DFT results

Crystal & Symmetry & System & measured & Theory & Remark & Result \\
\hline
Cs$_{2}$CdGeTe$_{4}$ & I$\bar{4}$2m & - & - & GGA-PBEsol & - & atomic volume 37 Å³ per atom \\
cubic magnesium germanide & - & under biaxial strain of +2% in the (111) plane & - & r²SCAN & - & strain energy 6.659 meV atom⁻¹; average in-plane stress (tensile positive) 2.488 GPa \\
C$_{8}$H$_{2}$Cl$_{4}$O$_{4}$ & C2/m & - & - & HSE06+D3 & - & theoretical smallest direct gap 4.769 eV; hole conductivity effective mass (directional harmonic mean) 4.365 m_0 \\
Zr$_{2}$Pt$_{2}$Se$_{7}$Te & P3m1 & shear strain of +3.6% between the [1$\bar{1}$00] and [11$\bar{2}$0] directions & - & HSE06+D3(BJ) & - & D(E) averaged from about 0.4 eV below to about 0.4 eV above E$_{F}$ 0.102 states/eV per atom \\
β-Ga2Se3 & Cc & -0.5% uniaxial strain along [010] & Ga2Se3 (Cc): a = 6.661, b = 11.652, c = 6.649 Å (X-ray powder diffraction, on the paper's own axes) & HSE & - & a-axis lattice constant 6.746 Å; length of lattice vector b 11.79 Å; unit-cell parameter c 6.706 Å; ρ 4.947 g/cm³; mean nearest-neighbour distance 2.385 Å; shortest Ga–X distance (X in the first shell) 2.336 Å \\
ScRuSn$_{5}$ & P4/mmm & - & - & HSE & - & formation energy per atom -0.2 eV per atom \\
Fe3NiSi4 & R3 & at 7.5 GPa & - & DFT-LDA & - & D(E) averaged from about 0.2 eV below to about 0.2 eV above E$_{F}$ 0.704 states/eV per atom; spin polarisation of the electronic states near the Fermi level -28.17 %; largest on-site spin moment 0.470 μB \\
Cd$_{3}$SnSe$_{3}$Te & Amm2 & - & - & DFT-LDA & doubtful: it includes the strain energy of another functional's geometry & formation energy per atom -0.4 eV per atom \\
YZnGa$_{2}$ & P4/nmm & with the lattice vectors of YZnSn$_{2}$ & - & r²SCAN & - & mean nearest-neighbour distance 2.905 Å; average distance from the Ga site to its 8 nearest neighbors 3.076 Å \\
MnFe$_{3}$PtNi & Pmm2 & pressurized to 7.5 GPa & - & r²SCAN & - & net magnetization 2.2 μ_B/atom \\
SrPdNiSi$_{5}$ & Imm2 & - & - & PET-OMat-S (machine-learned potential) & - & lowest ω$_{opt}$(Γ) (< 0 if imaginary) -90.88 cm-1 \\
ordered HgSe$_{0.2}$Te$_{0.8}$ & I$\bar{4}$m2 & shear strain of +1.8% between the [001] and [110] directions & - & HSE & - & theoretical VBM–CBM gap 0.0 eV \\
LiLuS2 & R-3m & - & - & HSE & - & theoretical smallest direct gap 4.235 eV; hole conductivity effective mass (directional harmonic mean) 0.823 m_0 \\
MgCd$_{2}$Zn$_{2}$O$_{5}$ & P1 & ordered P1 structure & - & GGA-PBEsol & doubtful & hole conductivity effective mass (directional harmonic mean) 0.336 m_0 \\
B$_{5}$SbAs$_{4}$ & R3m & - & - & r²SCAN & - & ρ 5.410 g/cm³; mean nearest-neighbour distance 2.082 Å; a-axis lattice constant 3.455 Å; unit-cell parameter c 42.35 Å; average distance from the Sb site to its 4 nearest neighbors 2.199 Å \\
Ti$_{4}$InAs$_{3}$ & P6$_{3}$/mmc & - & - & WC & doubtful: it includes the strain energy of another functional's geometry & formation energy per atom -0.7 eV per atom \\